Simulation summary

We ran GGA-PBE on CsB3O5 (space group P212121) and found that its unit-cell parameter a is 6.046 Å, its unit-cell edge length b is 8.533 Å and its lattice parameter c is 10.098 Å. In experiments on it, a = 6.213, b = 8.521, c = 9.17 Å (diffraction, on the paper's own axes). We ran HSEsol on A15 Nb3Sn (space group Pm-3n, no. 223) and found that its unit-cell parameter a is 5.244 Å. Experimentally, it has a = 5.29 Å (A15, annealed at 1200 C). We ran LAK on Rb3Ti3O(PO4)3(P2O7) (space group Pca21) and found that its unit-cell parameter a is 18.303 Å, its unit-cell edge length b is 6.329 Å and its lattice parameter c is 14.827 Å. As measured, Rb3Ti3O(PO4)3(P2O7) (Pca21) has a = 18.297, b = 6.304, c = 14.794 Å (orthorhombic, single crystal, 296.15 K, single-crystal XRD, on the paper's own axes). When PbTaSe2 (space group P-6m2, no. 187) is calculated with r²SCAN+D3, the unit-cell parameter a is 3.444 Å and the lattice parameter c is 9.354 Å. Experiment gives it a = 3.45, c = 9.35 Å (alpha phase, hexagonal, X-ray diffraction). We ran GGA-PBE on NaAlGe (space group P4/nmm, no. 129) and found that its unit-cell parameter a is 4.185 Å and its lattice parameter c is 7.436 Å. Experiment gives it a = 4.163, c = 7.415 Å (anti-PbFCl type, tetragonal, XRD). We ran MS2 on AuCl3 (space group P2_1/c, no. 14) and found that its unit-cell parameter a is 6.860 Å, its unit-cell edge length b is 11.350 Å, its lattice parameter c is 6.675 Å and its unit-cell angle β is 114.35 deg. As measured, it has a = 6.57, b = 11.04, c = 6.44 Å (X-ray cell quoted from Acta Cryst. 11, on the paper's own axes). When BaYb2CuO5 (space group Pnma, no. 62) is calculated with BLYP, the unit-cell parameter a is 12.271 Å, the unit-cell edge length b is 5.700 Å and the lattice parameter c is 7.412 Å. When it is measured, a = 12.065, b = 5.615, c = 7.057 Å (diffraction, on the paper's own axes). When CuInTe2 (space group I-42d) is calculated with LAK, the unit-cell parameter a is 6.367 Å and the lattice parameter c is 12.738 Å. In experiments on it, a = 6.179, c = 12.365 Å (chalcopyrite, 298 K). When Mn3B4 (space group Immm, no. 71) is calculated with HSE, the unit-cell parameter a is 3.006 Å, the unit-cell edge length b is 3.224 Å and the lattice parameter c is 12.959 Å. In the lab, it shows a = 2.96, b = 3.032, c = 12.86 Å (diffraction, on the paper's own axes). When CdO (space group Fm-3m) is calculated with RPBE, the unit-cell parameter a is 4.824 Å. Experiment gives it a = 4.695 Å (298 K). When monoclinic NaSbS2 is calculated with LAK, the unit-cell parameter a is 5.940 Å, the unit-cell edge length b is 5.940 Å, the lattice parameter c is 6.936 Å, the unit cell angle ∠(b, c) is 113.81 deg, the unit-cell angle β is 113.88 deg and the interaxial angle gamma is 90.72 deg. In experiments on NaSbS2 (C2/c), a = 8.23, b = 8.25, c = 6.84 Å (on the paper's own axes). We ran r²SCAN on fluorite-type SrF2 and found that its unit-cell parameter a is 5.788 Å. Experiment gives it a = 5.8 Å. We ran MS2 on In4Te3 (space group Pnnm) and found that its unit-cell parameter a is 12.725 Å, its unit-cell edge length b is 15.384 Å and its lattice parameter c is 4.484 Å. As measured, it has a = 12.756, b = 15.63, c = 4.441 Å (diffraction, on the paper's own axes). When LaIr2 (space group Fd-3m) is calculated with PBE+D3, the unit-cell parameter a is 7.661 Å. When it is measured, a = 7.686 Å (C15 Cu2Mg type). When orthorhombic CaZrO3 (space group Pnma) is calculated with B3LYP, the unit-cell parameter a is 5.799 Å, the unit-cell edge length b is 8.068 Å and the lattice parameter c is 5.619 Å. Measurements on it find a = 4.02 Å (perovskite, on the paper's own axes). We ran LAK on KBiSe2 (space group R-3m, no. 166) and found that its unit-cell parameter a is 4.356 Å and its lattice parameter c is 23.001 Å. Experimentally, it has a = 4.264, c = 23.029 Å (298 K, diffraction). We ran HSE06+D3 on PtHg (space group P4/mmm) and found that its unit-cell parameter a is 2.953 Å and its lattice parameter c is 3.834 Å. In the lab, PtHg (P4/mmm) shows a = 2.971, c = 3.825 Å (diffraction). When Pt5Se4 (space group P2_1/c, no. 14) is calculated with r²SCAN, the unit-cell parameter a is 6.622 Å, the unit-cell edge length b is 4.648 Å, the lattice parameter c is 11.210 Å and the unit-cell angle β is 101.60 deg. Experiment gives it a = 6.577, b = 4.61, c = 11.122 Å (X-ray diffraction, on the paper's own axes). When Cu3Mg(OH)6Cl2 (space group P-3m1, no. 164) is calculated with HSEsol, the unit-cell parameter a is 6.193 Å and the lattice parameter c is 5.698 Å. When Cu3Mg(OH)6Cl2 (P-3m1) is measured, a = 6.273, c = 5.747 Å (293 K, diffraction). When chalcopyrite CuInS2 (space group I-42d) is calculated with BLYP, the unit-cell parameter a is 5.699 Å and the lattice parameter c is 11.470 Å. In experiments on it, a = 5.528, c = 11.08 Å (chalcopyrite, 298 K). When Ni2B (space group I4/mcm, no. 140) is calculated with GGA-PBEsol, the unit-cell parameter a is 4.922 Å and the lattice parameter c is 4.213 Å. Measurements on it find a = 4.99, c = 4.245 Å (CuAl2 type (C16), X-ray diffraction). When Ba3ThSe7 (space group Imm2) is calculated with GGA-PBEsol, the unit-cell parameter a is 5.767 Å, the unit-cell edge length b is 12.367 Å and the lattice parameter c is 9.426 Å. When rhombohedral Bi2Se3 (space group R-3m, no. 166) is calculated with r²SCANh, the unit-cell parameter a is 4.154 Å and the lattice parameter c is 30.193 Å. Experimentally, it has a = 4.13, c = 28.7 Å (single crystal). We ran rVV10 on orthorhombic I (space group Cmce, no. 64) and found that its unit-cell parameter a is 7.384 Å, its unit-cell edge length b is 4.598 Å and its lattice parameter c is 9.772 Å. Measurements on it find a = 7.27, b = 4.79, c = 9.793 Å (diffraction, on the paper's own axes). When α-BeBr2 is calculated with optB86b-vdW, the unit-cell parameter a is 5.482 Å, the unit-cell edge length b is 10.379 Å and the lattice parameter c is 5.534 Å. When it is measured, a = 5.569, b = 10.405, c = 5.543 Å (diffraction, on the paper's own axes). We ran GGA-PBE on Li2In2SiS6 (space group Cc, no. 9) and found that its unit-cell parameter a is 12.273 Å, its unit-cell edge length b is 7.143 Å, its lattice parameter c is 12.253 Å and its unit-cell angle β is 110.06 deg. In experiments on it, a = 12.074, b = 7.022, c = 12.08 Å (single crystal, 296 K, single-crystal diffraction, on the paper's own axes). When MgTa2O6 (space group P4_2/mnm, no. 136) is calculated with r²SCAN+rVV10, the unit-cell parameter a is 4.710 Å and the lattice parameter c is 9.177 Å. Experiment gives it a = 4.719, c = 9.2 Å (trirutile). We ran vdW-DF3-opt2 on C15 YIr2 and found that its unit-cell parameter a is 7.534 Å. Experimentally, it has a = 7.524 Å (diffraction). When rutile-type OsO2 is calculated with AM05, the unit-cell parameter a is 4.460 Å and the lattice parameter c is 3.175 Å. When OsO2 (P42/mnm) is measured, a = 4.499, c = 3.186 Å (powder XRD). We ran BLYP on EuCdGeSe4 (space group Ama2, no. 40) and found that its unit-cell parameter a is 11.153 Å, its unit-cell edge length b is 11.074 Å and its lattice parameter c is 6.899 Å. Experimentally, it has a = 10.752, b = 10.627, c = 6.674 Å (293 K, X-ray diffraction, on the paper's own axes). We ran GGA-PBE on Sr2(VO)3(SeO3)5 (space group Pnma, no. 62) and found that its unit-cell parameter a is 17.237 Å, its unit-cell edge length b is 10.795 Å and its lattice parameter c is 9.201 Å. Experimentally, Sr2(VO)3(SeO3)5 (Pnma) has a = 16.921, b = 10.644, c = 9.059 Å (293 K, diffraction, on the paper's own axes). We ran GGA-PBEsol on Mn3O4 (space group I4_1/amd, no. 141) and found that its unit-cell parameter a is 5.687 Å and its lattice parameter c is 9.299 Å. In experiments on it, a = 8.14 Å (α, hausmannite, tetragonal, large F-centred cell, approximate, X-ray diffraction).